First-principles data

CdP2 (R3m)
functional: HSE06
calculated band gap: 0.00 eV
expt.: CdP2 (P43212): band gap 2.06 eV (single crystal, 300 K)

GePd (Cmcm)
functional: vdW-DF3-opt2
remark: doubtful
mean Fermi velocity: 7.544 10⁵ m/s

AlFe (Pm-3m)
functional: LDA
volume: 11.2 Å³ per atom
expt.: volume 12.32 Å³/atom (diffraction)

Hf2S4Se2Sn (P3m1), +1.5% biaxial strain in the (0001) plane
functional: r2SCAN+D3(BJ)
median energy of the optical transitions: 5.086 eV
energy relative to the unstrained cell: 5.116 meV/atom
mean in-plane stress, positive in tension: 2.348 GPa

Ga7Ti (Fm-3m)
functional: r2SCAN+D3(BJ)-ATM
density of states within about 0.2 eV of the Fermi level: 0.489 states/eV per atom

Sn2Se3Te (P-6m2), on the lattice of Ti2Se3Te
functional: r2SCAN+rVV10
mean distance to the nearest neighbour: 2.774 Å
mean distance from the Sn site to its 6 nearest neighbours: 2.775 Å

Ag2Al3NbW2 (Pmm2), at 3 GPa
functional: r2SCAN+D3(BJ)
density of states within about 0.2 eV of the Fermi level: 0.435 states/eV per atom

AgBaHfKS4 (P-42c)
functional: HSE06
calculated smallest direct gap: 2.655 eV
median energy of the optical transitions: 6.941 eV